{"formula": "monoclinic RbH₂PO₄", "sg": "P2₁/c", "lab value": "RbH2PO4 (I-42d): formation enthalpy -1569.7 kJ/mol (298 K)", "xc": "PBE+D3(BJ)", "remark": "doubtful: it includes the strain energy of another functional's geometry", "E_form [eV per atom]": -1.90}
{"formula": "BeCu₃O₄", "sg": "Cm", "xc": "MACE-MPA-0 (machine-learned potential)", "E_form [eV per atom]": -1.07}
{"formula": "TiAl", "sg": "R-3m", "lab value": "TiAl (P4/mmm): formation enthalpy -72.81 kJ/mol, or -0.3773 eV/atom", "xc": "PBEsol", "E_form [eV per atom]": -0.19}
{"formula": "ordered Ti₀.₅Zr₀.₅Si", "sg": "Pmc2₁", "xc": "PBE", "E_form [eV per atom]": -0.82}
{"formula": "Pb₂ZrNbO₆", "sg": "Pmm2", "xc": "PBE", "E_form [eV per atom]": -2.24}
{"formula": "HfNbWC3", "sg": "P3m1", "xc": "WC", "remark": "doubtful: it includes the strain energy of another functional's geometry", "E_form [eV per atom]": -0.54}
{"formula": "TiW", "sg": "Pm3̄m", "xc": "PBE", "E_form [eV per atom]": 0.09}
{"formula": "Si₄C₃Ge", "sg": "P6₃mc", "xc": "LDA", "E_form [eV per atom]": 0.07}
{"formula": "Pt₂Pd₂GeSi", "sg": "Cm", "xc": "rev-vdW-DF2", "remark": "doubtful: it includes the strain energy of another functional's geometry", "E_form [eV per atom]": -0.45}
{"formula": "Pb₂ZrTiO₆", "sg": "P4/mmm", "xc": "PBEsol", "E_form [eV per atom]": -2.47}
{"formula": "Ir2NiSi6", "sg": "I4/mmm", "xc": "PBEsol", "E_form [eV per atom]": -0.54}
{"formula": "PdPtSi2", "sg": "P21/m", "xc": "r2SCAN+rVV10", "remark": "doubtful: it includes the strain energy of another functional's geometry", "E_form [eV per atom]": -0.61}